Simulation summary

* O6 Sr2 Ta1 V1 (P4/mmm): PET-OMat-S (machine-learned potential) C44 80.73 GPa
* Nb1 O4 V1 (Pmma), uniaxial [010] strain of +1.5%: PBE longest V–neighbour distance in the first coordination sphere 2.058 angstrom, mean strain normal to the load axis -0.518 %
* face-centered cubic platinum: LAK density of states at the Fermi energy 2.075 states/eV per atom, mean carrier speed at the Fermi energy 3.818 10⁵ m/s
* Au1 Ge3 La2 Si3 (Amm2), 1 GPa: PBEsol a-axis length 4.149 angstrom, b 4.036 angstrom, c-axis length 22.33 angstrom, density ρ 6.900 g/cm^3, mean nearest-neighbour (NN) spacing 2.571 angstrom, shortest Si nearest-neighbour distance 2.388 angstrom
* orthorhombic germanium monosulfide: r²SCAN+rVV10 theoretical electronic band gap 1.23 eV; vs measured: band gap 1.6 eV
* Co2 Ru1 Si6 (P-3m1): PET-OMat-S (machine-learned potential) (remark: without LO-TO splitting) highest-frequency Γ mode without LO–TO splitting 356 1/cm
* Ti2N2ClBr, sheet: PET-OMat-S (machine-learned potential) average in-plane Young's modulus of the sheet 109.9 N/m
* Hf1 Mo1 N2 (P-3m1): SevenNet-l3i5 (machine-learned potential) (remark: without LO-TO splitting) highest-frequency Γ mode without LO–TO splitting 553 1/cm
* In1 Na5 S2 Se2 (P2<sub>1</sub>), uniaxial [001] strain of -0.5%: PBEsol longest Na–neighbour distance in the first coordination sphere 3.710 angstrom, mean strain normal to the load axis 0.211 %
* Mg1 S1 Se1 Zn1 (P3m1): PBE average volume per atom 24.1 A^3/atom
* gamma-molybdenum monocarbide: PBE (ρλ)_ab 15.61 10⁻¹⁶ Ω m², ρλ along the c-axis 19.07 10⁻¹⁶ Ω m²
* Al2 Bi1 La1 O6 (P-3m1): r2SCAN hole conductivity effective mass (directional harmonic mean) 1.994 m_e
* C5 Hf1 Nb4 (R-3m): PBE average volume per atom 11.5 A^3/atom
* Bi1 Se1 Th1 (P4/nmm): PBEsol+SOC density of states within about 0.2 eV of the Fermi energy 0.525 states/eV per atom
* Cd1 Mg2 O4 Zn1 (R-3m): MACE-MPA-0 (machine-learned potential) frequency of the lowest Γ-point optical mode (negative values denote imaginary frequencies) 85.31 1/cm
* Al1 As1 B1 Sb1 (R3m), (0001) plane strained biaxially by -0.75%: PET-OMat-S (machine-learned potential) (remark: doubtful: it relaxed to a cell whose proportions differ from the given one's by over 8%) average volume per atom 20.6 A^3/atom
* InGa3PAs3 (Pm), -2.25% uniaxial strain along [010], other dimensions held: PBEsol (remark: doubtful: the gap is so narrow that the bands may be crossed or inverted) theoretical minimum vertical band gap 0.142 eV
* Co1 Si1 Zr1 (Pnma): PBE a-axis length 6.474 angstrom, b 3.859 angstrom, c-axis length 7.123 angstrom
* Mo1 O9 W2 (Cmmm), (001) plane strained biaxially by +2.4%: PBE a-axis length 7.639 angstrom, b 13.20 angstrom, c-axis length 3.819 angstrom, density ρ 5.241 g/cm^3, mean nearest-neighbour (NN) spacing 1.931 angstrom, shortest O nearest-neighbour distance 1.909 angstrom
* Hf1 Mo1 O4 (P2<sub>1</sub>): PET-OMat-S (machine-learned potential) (remark: without LO-TO splitting) highest-frequency Γ mode without LO–TO splitting 734 1/cm
* NiGe (nickel germanide) (Pm-3m): r2SCAN density of states within about 0.2 eV of the Fermi energy 0.490 states/eV per atom, mean carrier speed at the Fermi energy 6.674 10⁵ m/s
* B20 cobalt monosilicide: PET-MAD-S 1.6 (machine-learned potential) average volume per atom 10.5 A^3/atom
* Cl1 F1 O1 Pb2 (Cmme), (001) plane strained biaxially by +0.8%: PBE average volume per atom 22.3 A^3/atom; vs measured: unstrained Cl1 F1 O1 Pb2 (Cmme): volume 20.61 Å³/atom (diffraction)
* NbO<sub>2</sub> (niobium dioxide) (I4<sub>1</sub>/amd), (001) plane strained biaxially by -3%: PBE theoretical electronic band gap 0.00 eV; vs measured: unstrained NbO2 (I41/a): band gap 0.88 eV